Calculated properties

MnFe2 in P-3m1, -3% biaxial strain in the (0001) plane; PBEsol; DOS within ~0.2 eV of E$_{F}$: 1.182 states/eV per atom; near-E$_{F}$ spin polarization: 49.08 %; largest local magnetic moment (spin contribution): 2.041 μ_B; mean biaxial stress (tension positive): -17.92 GPa
rock-salt hafnium(IV) carbide; r2SCAN; atomic volume: 12.4 Å3/atom
O2 Pt1 Zn1 in #129, -1.5% biaxial strain parallel to (001); rev-vdW-DF2 (remark: doubtful); harmonic average of the effective mass of holes over crystal directions: 0.373 m_e
elemental bismuth-IV, +0.5% biaxial strain parallel to (100); PET-OMAD-S (machine-learned potential); atomic volume: 30.9 Å3/atom; vs measured: unstrained Bi (R-3m): volume 35.39 Å³/atom (diffraction)
dhcp palladium; SevenNet-l3i5 (machine-learned potential); compression modulus: 165 GPa; vs measured: Pd (Fm-3m): bulk modulus 190 GPa (298 K)
Ga2 In1 Sb3 in #8; PBE; mean distance between the antimony site and the 4 closest atoms: 2.755 Å
C3 Ge3 Sn4 in #44; revTPSS; DOS within ~0.2 eV of E$_{F}$: 0.242 states/eV per atom
Hf1 S1 Se1 in #156; PBE; calculated band-gap energy: 0.52 eV
Ga1 In3 P4 in #97; PBEsol; E$_{f}$: 0.25 eV per atom
As1 In1 S4, two-dimensional crystal; PBE (remark: doubtful: the average over energy may be far from the value at the Fermi level itself, and can even change the other way); DOS within ~0.2 eV of E$_{F}$: 0.380 states/eV per atom
Ba1 Ca1 Nb2 O6 in #225; PBEsol; compression modulus: 190 GPa
Co5 Re3 in #25; PBEsol; E$_{f}$: 0.07 eV per atom
Ga4TeSeS2 in P3m1; r2SCAN+D3(BJ) (remark: doubtful: it includes the strain energy of another functional's geometry); E$_{f}$: -0.64 eV per atom
Ru4GeSi3 in R3, -2% biaxial strain in the (0001) plane; PBEsol; lattice strain perpendicular to the (0001) planes: 1.417 %
Hf1 S7 Se1 Sn3 in #6; SevenNet-0+D3(BJ) (machine-learned potential) (remark: without LO-TO splitting); highest-frequency Γ mode without LO–TO splitting: 304 cm⁻¹
Sc2InAlO6 in P-6m2, at 16 GPa; PBE; calculated band-gap energy: 3.17 eV